{"formula": "YSc3AlInN6", "sg": "Pmm2", "case": "+1.6% uniaxial strain along [100]", "xc": "SCAN", "calculated bandgap energy [eV]": 1.23}
{"formula": "rhombohedral SnGe2C2", "sg": "#160", "xc": "PBE", "formation energy per atom [eV/atom]": 0.85}
{"formula": "BaPbPI", "sg": "Pmm2", "xc": "HSE06", "calculated bandgap energy [eV]": 0.58}
{"formula": "rock-salt sodium bromide", "sg": "#225", "case": "under biaxial strain of +1.5% in the (111) plane", "xc": "r²SCAN+D3(BJ)", "volume per atom [Å3/atom]": 26.0, "experiment": "unstrained NaBr (Fm-3m): volume 26.64 Å³/atom (diffraction)"}
{"formula": "rhombohedral Al4Cr3C6", "sg": "#166", "xc": "PET-OMat-S (machine-learned potential)", "C44 [GPa]": 116.3}
{"formula": "tetragonal Ir2ZnB2", "sg": "#139", "case": "under biaxial strain of -3.6% in the (001) plane, other dimensions fixed", "xc": "PBE", "E(ε) − E(0) [meV/atom]": 51.56, "average in-plane stress (σxx + σyy)/2 (tensile > 0) [GPa]": -21.99}
{"formula": "tetragonal Ba2ScTaO6", "sg": "#123", "case": "under biaxial strain of -3.6% in the (001) plane", "xc": "r2SCAN", "minimum optical phonon frequency ω_min at the Γ point (imaginary modes negative) [1/cm]": 47.92, "direction-averaged optical dielectric constant": 4.654, "directionally averaged long-wavelength refractive index": 2.157}
{"formula": "tetragonal MgFe2O4 (magnesium ferrite)", "sg": "#141", "case": "under biaxial strain of +2.4% in the (100) plane", "xc": "SevenNet-0 (machine-learned potential)", "remark": "doubtful", "E(ε) − E(0) [meV/atom]": 10.30, "average in-plane stress (σxx + σyy)/2 (tensile > 0) [GPa]": 6.237}
{"formula": "LiPdAl2", "sg": "Fm-3m", "xc": "WC", "remark": "without LO-TO splitting", "maximum zone-center phonon frequency (no LO-TO splitting) [1/cm]": 449}
{"formula": "Cd3Sc2SiO8", "sg": "Cm", "xc": "LDA", "volume per atom [Å3/atom]": 12.3}
{"formula": "MnPS3", "sg": "C2/m", "xc": "vdW-DF", "maximum spin magnetic moment on a single atom [μ_B]": 4.369, "experiment": "ordered moment 4.43 μB (for Mn, by neutron diffraction)"}
{"formula": "orthorhombic TiSiO4 (titanium orthosilicate)", "sg": "#65", "case": "under biaxial strain of +1.5% in the (001) plane", "xc": "LDA", "volume per atom [Å3/atom]": 9.1}